Calculated properties

trigonal GeSi₂ (space group P3m1, trigonal) was studied in PBEsol, where its softest optical mode frequency at q = 0 (negative if unstable) equals 50.33 1/cm.
SbNS2F6 (space group C2/m) (at 1 GPa) was studied in DD-PBE0, where its computed minimum vertical band gap equals 4.983 eV.
Experiment gives unstrained AgAlS2 (I-42d) a band gap of 3.13 eV (single crystal, room-temperature gap). Within HSE06, trigonal silver thioaluminate (space group P3m1, trigonal) ((0001) biaxial strain, ε∥ = +3%, ε⊥ = 0) is found to have a computed band-gap energy of 2.75 eV.
P8Se3S (space group P1) was studied in r2SCAN+D3(BJ), where its density equals 3.078 g/cm^3, its average nearest-neighbor distance equals 2.236 Å, its lattice parameter a equals 5.725 Å, its b-axis length equals 6.553 Å, its length of lattice vector c equals 7.996 Å and its mean Se–neighbor distance (2 nearest neighbors) equals 2.293 Å.